DFT results

Calculations on HfPdAgSn (F-43m, no. 216) with DFT-r2SCAN yield an E_f of -0.3 eV atom⁻¹.
With DFT-PBEsol, we obtain for MgCdZn5S7 (R3m) a calculated minimum vertical band gap of 1.750 eV.
Calculations on MgZn3S3Te (P3m1) (on the lattice of CdZn3S3Te) with evGW@r2SCAN yield a calculated minimum vertical band gap of 1.735 eV.
Calculations on rhombohedral Bi2Se3 (ε = -4.5% along [0001], all other strain components zero) with PET-OMAD-S+D3(BJ) (machine-learned potential) yield a strain energy of 12.09 meV per atom and a uniaxial stress (tension positive) of -3.349 GPa.
With PET-OMat-S (machine-learned potential), we obtain for CoMn8 (I4/mmm, no. 139) (remark: not the ground state) a lowest optical phonon frequency at Γ (imaginary shown as negative) of 132.8 cm-1.
With DFT-PBEsol, we obtain for Pb2Sn2S3Se (R-3m, no. 166) (ε = -4.5% along [0001], all other strain components zero) (remark: without LO-TO splitting) a highest phonon wavenumber at q = 0 (without LO–TO splitting) of 240 cm-1.
Calculations on KBiO2 (C2/c, no. 15) ((010) plane strained biaxially by +1%) with DFT-r2SCAN (remark: without LO-TO splitting) yield a highest phonon wavenumber at q = 0 (without LO–TO splitting) of 535 cm-1.
With AM05, we obtain for Cd3Al3Sb3SO2 (Cm, no. 8) a D(E) averaged from about 0.4 eV below to about 0.4 eV above EF of 0.136 states/eV per atom.
Calculations on HfTiAg2 (P4mm) with RPA@r2SCAN yield an E_f of -0.1 eV atom⁻¹.
Calculations on BaIrGe (P4/nmm, no. 129) ((001) plane strained biaxially by -3%) with DFT-PBEsol yield a (001) out-of-plane strain of 5.146 %.
With TM, we obtain for ZrAuGa2 (P4/mmm, no. 123) (remark: doubtful: the k-mesh, or the interpolation on it, may be too coarse) a D(E) averaged from about 0.2 eV below to about 0.2 eV above EF of 0.357 states/eV per atom.
Calculations on wurtzite InN with PET-OMAD-S (machine-learned potential) (remark: without LO-TO splitting) yield a highest phonon wavenumber at q = 0 (without LO–TO splitting) of 555 cm-1. In experiments on InN (F-43m), the highest zone-centre phonon is 457 cm⁻¹ (film, Raman scattering).
With rSCAN, we obtain for Cu2InGaS4 (I-4, no. 82) a calculated band gap of 0.8 eV.
Calculations on NaCu2 (Fd-3m, no. 227) with DFT-HSE06 yield a mean atomic volume of 16 Å3/atom.
With DFT-HSE06, we obtain for Tl7Sn3 (C2/m) a mean atomic volume of 29 Å3/atom.
With SOGGA, we obtain for MgLaY (I4mm, no. 107) a calculated band gap of 0.0 eV.